{"formula": "Ta5W4", "sg": "P-3m1", "xc": "PET-OMat-S (machine-learned potential)", "remark": "without LO-TO splitting", "top optical phonon [cm-1]": 183}
{"formula": "AuO2Sb", "sg": "R-3m", "xc": "AM05", "remark": "without LO-TO splitting", "top optical phonon [cm-1]": 575}
{"formula": "AgCu3Zn", "sg": "C2/c", "xc": "DFT-PBEsol", "remark": "without LO-TO splitting", "top optical phonon [cm-1]": 236}
{"formula": "wurtzite InN", "sg": "P63mc", "case": "+2.25% biaxial strain in the (0001) plane", "xc": "DFT-r2SCAN", "remark": "without LO-TO splitting", "top optical phonon [cm-1]": 552, "lab value": "InN (F-43m): highest zone-centre phonon = 457 cm⁻¹ (film, Raman scattering)"}
{"formula": "Al2BIn3Sb6", "sg": "Pmm2", "xc": "PET-MAD-S 1.6 (machine-learned potential)", "remark": "without LO-TO splitting", "top optical phonon [cm-1]": 503}
{"formula": "Pb3HfTiMnO9", "sg": "P3m1", "xc": "MACE-MPA-0 (machine-learned potential)", "remark": "without LO-TO splitting", "top optical phonon [cm-1]": 766}
{"formula": "CuHfPSi", "sg": "P4/nmm", "xc": "MACE-MPA-0 (machine-learned potential)", "remark": "without LO-TO splitting", "top optical phonon [cm-1]": 295}
{"formula": "C10H4Br2N4S4", "sg": "P21/c", "case": "at 1 GPa", "xc": "r²SCAN+D3(BJ)", "remark": "without LO-TO splitting", "top optical phonon [cm-1]": 3239}
{"formula": "C6H4N2Se", "sg": "P21/c", "case": "6 GPa", "xc": "rVV10", "remark": "without LO-TO splitting", "top optical phonon [cm-1]": 3179}
{"formula": "TaPd12", "sg": "Im-3", "xc": "DFT-r2SCAN", "remark": "without LO-TO splitting", "top optical phonon [cm-1]": 219}
{"formula": "C14H9I", "sg": "Pnma", "case": "1.5 GPa", "xc": "rVV10", "remark": "without LO-TO splitting", "top optical phonon [cm-1]": 3134}
{"formula": "Ni2RuW", "sg": "I4/mmm", "xc": "DFT-PBEsol", "remark": "without LO-TO splitting", "top optical phonon [cm-1]": 245}
{"formula": "Zr4GaB", "sg": "P4/mcc", "xc": "PET-OMAD-S (machine-learned potential)", "remark": "without LO-TO splitting", "top optical phonon [cm-1]": 439}
{"formula": "Au5Bi", "sg": "P2/m", "xc": "DFT-r2SCAN", "remark": "without LO-TO splitting", "top optical phonon [cm-1]": 118}
{"formula": "Co3FeHf2", "sg": "R-3m", "xc": "SevenNet-l3i5 (machine-learned potential)", "remark": "without LO-TO splitting", "top optical phonon [cm-1]": 282}
{"formula": "B2GeNb4Se", "sg": "P-6m2", "xc": "MACE-MPA-0 (machine-learned potential)", "remark": "without LO-TO splitting", "top optical phonon [cm-1]": 441}